Computed values

Hf2 S4 Se2 Zr1 (P3m1), -1% biaxial strain in the (0001) plane
functional: PBE+D3(BJ)
remark: doubtful: the gap is so narrow that the bands may be inverted
effective mass of electrons: 0.46 m0

B1 P2 Sc1 (P3m1), on the lattice of AlBP2
functional: PBE+D3(BJ)
D(E) averaged from about 0.4 eV below to about 0.4 eV above E_F: 0.420 states/eV per atom

Al2 Ga2 N3 P1 (Amm2), Amm2 order
functional: DFT-LDA
calculated VBM–CBM gap: 0.0 eV

cuprite-type silver oxide
functional: MACE-MPA-0+D3(BJ) (machine-learned potential)
remark: without LO-TO splitting
highest optical phonon frequency at Γ: 518 cm-1
measured: highest zone-centre phonon = 540 cm⁻¹ (powder, 300 K, far-infrared absorption)

Ca2 O6 Sn1 Ti1 (P4/mmm)
functional: r2SCAN meta-GGA
atomic volume: 12 A^3/atom

cobalt(II) fluoride (P42/mnm), +1.6% biaxial strain in the (001) plane
functional: DFT-LDA
calculated VBM–CBM gap: 0.0 eV

RbSbF6 (R-3), -1.2% biaxial strain in the (10-10) plane
functional: GGA-PBEsol
atomic volume: 16 A^3/atom

Al7 As2 N2 P3 (Cm)
functional: GFN1-xTB (tight binding)
atomic volume: 18 A^3/atom

Ca1 F4 Mg1 (Pmn21)
functional: GGA-PBE
calculated direct band gap: 6.349 eV

Ag1 Si1 Y1 (P-62m)
functional: GGA-PBEsol
formation enthalpy: -0.7 eV per atom

Sr3HfMn2O9 (P4mm), -0.75% biaxial strain in the (001) plane
functional: GGA-PBEsol
atomic volume: 12 A^3/atom

Cd3 Mg1 S4 (P3m1)
functional: GGA-PBE
B_0: 54 GPa

TiSiO4 (P2), +0.8% uniaxial strain along [010]
functional: revPBE
calculated direct band gap: 4.054 eV

Na2 Se2 Zn1 (P21/c)
functional: GGA-PBE
atomic volume: 25 A^3/atom

Rb4SeS4 (P-43m), +4.5% shear strain between [110] and [001]
functional: GGA-PBE
calculated VBM–CBM gap: 1.5 eV

SiO2 (C2/c), -0.75% uniaxial strain along [100]
functional: GGA-PBEsol
calculated VBM–CBM gap: 5.7 eV
measured: unstrained SiO2 (phase not stated): band gap = 9.0 eV (indirect)

hcp nickel (P63/mmc), -1.6% uniaxial strain along [1-100]
functional: DFT-LDA
D(E) averaged from about 0.2 eV below to about 0.2 eV above E_F: 1.943 states/eV per atom
electron spin polarization in an energy window around E_F: -82.89 %
maximum local spin moment: 0.675 μ_B
E(ε) − E(0): 2.460 meV per atom
uniaxial normal stress (compression negative): -5.051 GPa
measured: unstrained Ni (Fm-3m): ordered moment = 0.62 μB (for Ni, neutron scattering)

InTe, sheet
functional: r2SCAN+rVV10
valence band maximum below the vacuum level: 5.2 eV

Al1 La3 O9 Ti2 (P4/mmm), +1% biaxial strain in the (100) plane
functional: GGA-PBEsol
D(E) averaged from about 0.4 eV below to about 0.4 eV above E_F: 0.328 states/eV per atom
E(ε) − E(0): 2.857 meV per atom
average in-plane stress (tensile positive): 3.822 GPa

Al2 O6 Sr1 Zr1 (R32)
functional: SCAN
remark: doubtful
hole effective mass (harmonic mean over directions): 1.779 m0

iron palladium (R-3m), -2% biaxial strain in the (10-10) plane
functional: WC
D(E) averaged from about 0.2 eV below to about 0.2 eV above E_F: 0.942 states/eV per atom
avg. Fermi velocity v_F: 3.631 10⁵ m/s
electron spin polarization in an energy window around E_F: -70.15 %
maximum local spin moment: 2.952 μ_B
measured: unstrained FePd (CuAu type, P4/mmm): ordered moment = 2.9 μB (for Fe, ordered state)

Ni1 Pt1 Si2 (Pmn21), +0.75% uniaxial strain along [010]
functional: GGA-PBEsol
a-axis length: 3.487 Å
lattice parameter b: 5.380 Å
length of lattice vector c: 5.746 Å
mass density: 9.549 g/cm³
mean NN distance: 2.345 Å
minimum first-shell distance around Ni: 2.346 Å

Pb2 S1 Se1, free-standing 2D crystal, on the lattice of Sn2SSe
functional: HSE06@PBE
remark: doubtful: the k-points may have missed a band edge, or a crossing of bands
calculated VBM–CBM gap: 0.9 eV

La4PbSb2 (I-42d), +0.8% biaxial strain in the (001) plane
functional: GGA-PBE
E(ε) − E(0): 1.367 meV per atom
average in-plane stress (tensile positive): 0.781 GPa